DFT results

Cs2TeO3 [P-3], spin polarisation off by r2SCAN meta-GGA → density 4.58 g/cm³, cohesive energy 3.64 eV/atom
ZrGa2Al [P-3m1] by r2SCAN meta-GGA → shear modulus 45 GPa, Young's modulus 119 GPa
Pt2Si3 [R3m] by r2SCAN meta-GGA → density 9.92 g/cm³, cohesive energy 5.42 eV/atom, states at Fermi level 0.358 per eV per atom
InSe [P-3m1], (0001) surface by r²SCAN+rVV10 → ionization potential 5.8 eV
PbSnNb2S4 [P3m1] by r²SCAN+rVV10 → net moment 0.0 μB per atom
Ti3GeN2 [P63/mmc] by r2SCAN meta-GGA → bulk modulus 210 GPa
Zr3O [P6222], spin polarisation off by r2SCAN meta-GGA → density 6.69 g/cm³, cohesive energy 6.48 eV/atom, states at Fermi level 0.638 per eV per atom
chalcopyrite ZnGeAs2 by HSE06 hybrid DFT → computed band gap 1.1 eV [measured: band gap = 1.15 eV]
scheelite-type ZrGeO4 by HSE06 hybrid DFT → computed least direct gap 5.98 eV, density 6.07 g/cm³
NaMg5Cr4Si5O20(AsO4) [I-4c2] by r²SCAN+U → computed least direct gap 3.66 eV, computed band gap with spin-orbit coupling 3.58 eV
LiMgBeSi2B11 [Cmc21] by r2SCAN meta-GGA → energy of formation -0.1 eV per atom
Hf2Ru5Ga2(11-20) surface [P-3m1] by r2SCAN meta-GGA (remark: on (11−20)) → barrier to splitting gaseous N2 in r2SCAN 0.00 eV
Ni3HgIn2 [P6/mmm] by r2SCAN meta-GGA → energy of formation -0.1 eV per atom
ZrAgZn(11-20) surface [P63/mmc], slab: large by learned potential, on a structure that it relaxed and DFT didn't → adsorption energy of H by a learned potential, on a structure that it relaxed and DFT didn't -0.84 eV, adsorption energy of CO by a learned potential, on a structure that it relaxed and DFT didn't -1.54 eV, adsorption energy of H less that of CO by a learned potential, on a structure that it relaxed and DFT didn't 0.70 eV
Mn3Fe2Ge3 [P63/mcm] by r2SCAN meta-GGA → shear modulus 49 GPa, Young's modulus 128 GPa
YPd2Si(211) surface [Pnma] by r2SCAN meta-GGA → surface energy 1.4 J/m²
Zr2Al4C5 [R-3m] by r2SCAN meta-GGA → computed band gap 0.0 eV
KNa2CuAg2As2 [C2/m] by r2SCAN meta-GGA → computed band gap 0.7 eV
HfTi3Si4O16 [P-4m2] by r2SCAN meta-GGA → energy of formation -3.1 eV per atom
Ir3PtP2 [I41md] by r2SCAN meta-GGA → bulk modulus 284 GPa
MgWN2 [P21/m] by HSE06 hybrid DFT → volume 10 Å³ per atom
NaW5ReAsTe7 [P1], (001) surface by r2SCAN meta-GGA → adsorption energy of whole CH4 in r2SCAN -0.15 eV
PdSiTe [P213] by r2SCAN meta-GGA → energy of formation -0.2 eV per atom
Zr4MoC4N [P63/mmc], dilute limit of Cu doping by r2SCAN meta-GGA → heat of solution of Cu 1.64 eV, heat of solution of Cu at saturation 1.64 eV, change of volume by one atom of Cu 10.3 Å³, excess of the heat at saturation over that from the element 0.00 eV